Calculated properties

Within PBE, hcp cobalt (-2% biaxial strain parallel to (0001)) is found to have a DOS within ~0.2 eV of EF of 0.857 states/eV per atom, a spin polarisation near the Fermi level of -62.80 % and a largest local magnetic moment (spin contribution) of 1.621 μ_B. In experiments on unstrained Co (P63/mmc), the ordered moment is 1.71 μB (powder, for Co).
Pb4SeTe3 in C2/m was studied in r2SCAN, where its ρ_calc equals 8.011 g cm⁻³, its average nearest-neighbor distance equals 3.177 Å, its length of lattice vector a equals 15.11 Å, its cell parameter along the b axis equals 4.558 Å, its c-axis length equals 7.886 Å and its angle between the a and c axes of the conventional cell equals 99.97 °.
Within GFN1-xTB (tight binding), titanium nitride (TiN) (+2.4% biaxial strain parallel to (111)) is found to have a mean atomic volume of 9.4 Å³/atom. Experimentally, unstrained TiN (Fm-3m) has a volume of 9.51 Å³/atom (diffraction).
Within r²SCANh, A-type gadolinium oxide is found to have a magnetic moment of 2.80 μB/atom.
Within PBE0@PBE, SnHfSiO6 in P1 (on the lattice of GeHfSiO6) is found to have a theoretical band-gap energy of 5.95 eV.
Within PBEsol, PbTiO2Te in P4/mmm is found to have a mean atomic volume of 18.1 Å³/atom.
Within PBEsol, the titanium vanadium niobium oxide TiV2NbO8 in Pmmm (pressure: 5 GPa) is found to have a mean atomic volume of 10.2 Å³/atom.
W3VS8 in Pmm2 (-1.6% uniaxial strain along [100]) was studied in LDA, where its theoretical band-gap energy equals 0.00 eV.
An ultrathin sheet of molybdenum diselenide (MoSe2) (biaxially strained in plane by +2%) was studied in LAK, where its E_vac − E_CBM equals 4.37 eV.
the platinum nickel silicide PtNiSi2 in Pmc2_1 was studied in PBE, where its mean atomic volume equals 13.8 Å³/atom.
Within PBE+D3(BJ), gallium bismuthide (GaBi) in P4/nmm (remark: doubtful) is found to have a DOS within ~0.4 eV of EF of 0.353 states/eV per atom.
cubic perovskite calcium hafnate in Pm-3m (pressure: 4 GPa) was studied in PBE, where its length of lattice vector a equals 4.089 Å, its ρ_calc equals 6.474 g cm⁻³, its average nearest-neighbor distance equals 2.214 Å, its minimum first-shell distance around Ca equals 2.891 Å, its longest Ca bond length in the first coordination shell equals 2.891 Å and its relative volume change equals -2.269 %.
Within PBEsol, copper cadmium tin sulfide (Cu2CdSnS4) in P-3m1 (pressure: 5 GPa) is found to have a mean atomic volume of 20.8 Å³/atom.
the indium silver oxide In3Ag5O4 in C2/m (pressure: 5 GPa) was studied in r2SCAN, where its DOS within ~0.4 eV of EF equals 0.236 states/eV per atom.
the titanium chromium carbide TiCrC2 in R-3m (ε_biax = +1.5% in the (0001) plane, all other strains zero) was studied in PBEsol (remark: doubtful), where its energy relative to the unstrained structure equals 8.999 meV/atom.
Within PBEsol, delta1-molybdenum mononitride is found to have a ρ_calc of 9.244 g cm⁻³, an average nearest-neighbor distance of 2.165 Å, a length of lattice vector a of 2.842 Å, a c-axis length of 2.823 Å and a mean bond length between the Mo site and its 6 nearest neighbours of 2.165 Å. Experimentally, it has a = 2.86, c = 2.804 Å (WC type). Experimentally, MoN (hexagonal) has a density of 9.2 g/cm³ (298 K).